DFT results

According to r²SCAN, SrYGaO₄ (I4mm) has a calculated E_gap of 4.30 eV.
At the r²SCAN level, In₅PS₄Cl₂ (Amm2) shows a volume of 28.3 Å^3/atom.
At the r²SCAN level, CuPb₃Se₂Te₂ (Pm) shows a ⟨d⟩ from the Cu site to its 6 NNs of 2.998 Å.
According to TPSS, TiP-type HfP (remark: doubtful: it includes the strain energy of another functional's geometry) has a heat of formation of -1.34 eV per atom.
At the r²SCAN level, C14 Laves phase NbFe₂ (spins ferromagnetic) (remark: doubtful) shows a heat of formation of -0.03 eV per atom. Experiment gives NbFe2 (C14, P63/mmc) a formation enthalpy of -61.4 kJ/mol.
At the PET-OMAD-S (machine-learned potential) level, hcp Ag (P6₃/mmc) (+1% uniaxial strain along [0001]) shows an elastic strain energy of 0.798 meV/atom and a uniaxial tensile stress (negative in compression) of 1.575 GPa.
According to PBE+U, Cr₂SbO₅ (I4₁/amd) has a volume of 13.8 Å^3/atom.
According to HSE06, 15R-SiC (+1% biaxial strain in the (0001) plane) has a calculated E_gap of 2.84 eV. As measured, unstrained SiC (15R, R3m) has a band gap of 3.0 eV (indirect).
According to HSE06@PBE, CaGa2HfO6 (R-3) (at 3 GPa) has a calculated lowest direct band-gap energy E_dir of 5.639 eV.
According to r²SCAN, a 2D form of SnO (on the lattice of PbO) has a mean distance to the closest neighbouring atom of 2.104 Å, a separation of the outermost nuclei along the surface normal of 2.581 Å and a ⟨d⟩ from the Sn site to its 4 NNs of 2.301 Å.
At the LDA level, CoNi2Cu2 (R3m) shows a density of states within about 0.2 eV of the Fermi energy of 0.974 states/eV per atom, a near-EF spin polarization of -51.42 % and a max. atomic spin moment ms of 1.482 μB.
According to GGA-PBE, ordered CdMnP₀.₅As₀.₅ (P4mm) has a density of states within about 0.2 eV of the Fermi energy of 0.686 states/eV per atom and a max. atomic spin moment ms of 3.024 μB.
According to GGA-PBEsol, Hf4Se7Te (Cm) has a ⟨d⟩ from the Hf site to its 6 NNs of 2.685 Å.
At the GGA-PBE level, NiO (R-3m) (+3% biaxial strain in the (0001) plane) shows a volume of 9.4 Å^3/atom. When unstrained NiO (Fm-3m) is measured, the volume is 9.11 Å³/atom (diffraction).
At the GGA-PBEsol level, MnCoW₂O₈ (P2) shows a magnetic moment of 0.64 μB/atom.
At the CHGNet 0.3.0 (machine-learned potential) level, Nb₂Mo₅ (Fmmm) (+2% uniaxial strain along [100], other dimensions held) shows an elastic strain energy of 5.772 meV/atom and a uniaxial tensile stress (negative in compression) of 5.242 GPa.
At the BLYP level, VCoNiSi₃ (R3m) shows a calculated E_gap of 0.00 eV.
At the PBE0 level, PbZrO₂Se (P4/mmm) (at 12 GPa) shows a calculated E_gap of 1.97 eV.
According to GGA-PBE, TiHfCN (P4/mmm) (remark: without LO-TO splitting) has a highest Γ-point phonon frequency of 620 1/cm.
According to GGA-PBEsol, Rb₂TeBrF₆ (Fm-3m) has a volume of 23.9 Å^3/atom.
According to GGA-PBEsol, Zn₄ZrSb₂As₂ (P4/mmm) has a bulk modulus of 70 GPa.
According to GGA-PBE, ordered CuIn₀.₅Ga₀.₅O₂ (P-3m1) (remark: doubtful) has a harmonic mean of the directional hole effective masses of 2.897 m_e.
According to GGA-PBEsol, Ba2HgTeO6 (Fm-3m) has a mass density of 7.665 g/cm3, a mean distance to the closest neighbouring atom of 2.188 Å, a unit-cell parameter a of 8.460 Å and a ⟨d⟩ from the Hg site to its 6 NNs of 2.288 Å.
According to r²SCAN, NaAsNBr (R3m) (on the lattice of NaAsNCl) has a harmonic mean of the directional hole effective masses of 0.631 m_e.
According to rigid-ion Morse (force field), SnGeSi2O8 (Pm) (+1.5% biaxial strain in the (001) plane) has an elastic strain energy of 5.729 meV/atom and a ⟨σ∥⟩ (tension positive) of 6.326 GPa.
According to PET-MAD-S 1.6+D3(BJ) (machine-learned potential), MgBrI (P3m1) (-1.6% uniaxial strain along [11-20]) (remark: without LO-TO splitting) has a highest Γ-point phonon frequency of 287 1/cm.
According to PET-MAD-S 1.6 (machine-learned potential), Sc₃BSn (Pm-3m) (remark: without LO-TO splitting) has a highest Γ-point phonon frequency of 498 1/cm.
At the MACE-MPA-0 (machine-learned potential) level, BaSrSn (Imm2) shows a bulk modulus of 22 GPa.
At the r²SCAN level, Ta₆NbC₇ (Immm) (+1% biaxial strain in the (010) plane) shows a volume of 11.3 Å^3/atom.
At the r²SCAN level, Cs₂SnSe₃ (C2/m) shows a unit-cell parameter a of 14.89 Å, a length of lattice vector b of 7.584 Å, a c lattice constant of 10.68 Å, a mass density of 4.169 g/cm3, a mean distance to the closest neighbouring atom of 2.885 Å and a conventional unit-cell parameter β of 124.8 degrees. As measured, it has a = 14.634, b = 7.472 Å (crystal structure determination, on the paper's own axes).
At the PET-OMAD-S (machine-learned potential) level, a 2D form of AlN (remark: without LO-TO splitting) shows a highest Γ-point phonon frequency of 866 1/cm.
At the PET-OMat-S (machine-learned potential) level, Mn₆GaAgN₂ (Fm-3m) shows a wavenumber of the lowest-lying optical phonon at the Brillouin zone centre (negative if imaginary) of 92.88 1/cm.